Computed values

With GGA-PBEsol, we obtain for Mn₃WO₈ (P2) (remark: not the ground state; doubtful: the average over energy may be far from the value at the Fermi level itself, and can even change the other way) a density of electronic states g(E) within roughly 0.4 eV on either side of the Fermi level of 0.385 states/eV per atom and a spin polarization P close to the Fermi level of 30.77 %. With HSE, we obtain for GdAgS2 (I41md) (remark: doubtful: it includes the strain energy of another functional's geometry) a ΔHf of -1.46 eV/atom. Calculations on La₄Pb₂O (I4/mmm) with vdW-DF (remark: doubtful: the average over energy may be far from the value at the Fermi level itself, and can even change the other way) yield a density of electronic states g(E) within roughly 0.2 eV on either side of the Fermi level of 1.257 states/eV per atom. With r2SCAN+D3(BJ), we obtain for NbHf₂Te₃SSe₂ (Cm) an average volume per atom of 26.4 Å³/atom. Calculations on Mg₂ZrTiO₆ (R3) with HSE yield a calculated smallest direct gap of 5.388 eV and a median energy of optical transitions of 9.236 eV. Calculations on SrZnGa₂ (Cmcm) with r²SCAN yield a density of electronic states g(E) within roughly 0.2 eV on either side of the Fermi level of 0.310 states/eV per atom. Calculations on YInF₆ (R3̄) with DFT-LDA (remark: doubtful: it relaxed to a cell whose proportions differ from the given one's by over 8%) yield a lowest zone-center optical phonon frequency (negative if imaginary) of 54.29 cm-1. Calculations on C₁₀H₄F₂O₂Se (Pnma) with HSE06+D3 yield a mass density of 2.026 g/cm3, a nearest-neighbor distance averaged over all atoms of 1.265 angstrom, a cell parameter a of 20.19 angstrom, a unit-cell parameter b of 11.41 angstrom, a c lattice constant of 3.886 angstrom and an average nearest-neighbor distance at the 2-coordinate Se site of 1.850 angstrom. With optB86b-vdW, we obtain for PbSnS₂ (Amm2) (remark: doubtful) a hole conductivity effective mass (directional harmonic mean) of 0.215 m_0. With HSE06+D3(BJ), we obtain for C22H12O4 (P-1) a me* of 2.52 m_0. With vdW-DF2, we obtain for BaGa₂Se₄ (Cccm) (+2.25% biaxial strain in (010), no Poisson relaxation) a calculated smallest direct gap of 1.637 eV. When unstrained BaCu2O2 (I41/amd) is measured, the volume is 16.48 Å³/atom (diffraction). Calculations on BaCu₂O₂ (I4₁/amd) (uniaxial strain ε = +1% along [001]) with GGA-PBEsol yield an average volume per atom of 16.1 Å³/atom. Calculations on Ti2RuNiBi2 (I-42d) (+1.6% biaxial strain in the (001) plane, other dimensions held) with HSE yield a me* of 0.76 m_0. Calculations on PoSe₂ (R3̄m) with HSE yield a calculated smallest direct gap of 0.652 eV. With MACE-MPA-0 (machine-learned potential), we obtain for Ta6W5Nb (Immm) a bulk modulus of 269 GPa. Calculations on CdSnO₃ (R32) with PBEsol+D3(BJ) yield an average volume per atom of 12.9 Å³/atom.